Formula	Space group	Functional	V/N [Å³ per atom]	experiment
Cu4Si4As4SeS3	#160	HSE	19.6	-
InTe	#194	r2SCAN+rVV10	35.9	InTe (Fm-3m): volume = 29.22 Å³/atom (diffraction)
CaZrP2	#166	r²SCAN	21.3	-
Ru2TaGe	#139	r²SCAN	14.7	-
LiZr2Zn3	#166	r²SCAN	16.8	-
Mg3Zr2S5	#194	r²SCAN	17.6	-
Lu20Pa3HfZrAl15C32	#8	r²SCAN	13.7	-
Ba2B2O5	#2	GGA-PBEsol	15.6	-
Ba6IrO8	Fm-3m	r²SCAN	20.3	-
GaHfSe3	#148	r2SCAN+rVV10	24.6	-
Pd3Cu21Ag2Au10	#123	r²SCAN	13.8	-
Bi2NbO4Cl3	#11	r2SCAN+rVV10	18.6	-
Zn3Ta2O8	#15	HSE	12.4	volume = 12.26 Å³/atom (diffraction)
La3SmInBiAs3	#129	r²SCAN	30.1	-
IrPb	P63/mmc	r²SCAN	21.0	volume = 19.21 Å³/atom (diffraction)
PbTi12Ge11O48	Cmmm	r²SCAN	10.1	-
CuAl3	#123	r²SCAN	14.6	-
Zn5SbO7F	#8	HSE	11.4	-
Sr2CuRuO6	#11	r²SCAN	11.9	-
Sr8Ca7CrO16	#2	r2SCAN0	15.1	-
Mn12Ge11SiO36	P1	HSE	11.9	-
TeI	P-3m1	r2SCAN+D4	39.3	TeI (P-1): volume = 38.50 Å³/atom (diffraction)
ZnAlPS	#33	r²SCAN	20.0	-
Pt4HgSn7	#215	BEEF-vdW	23.9	-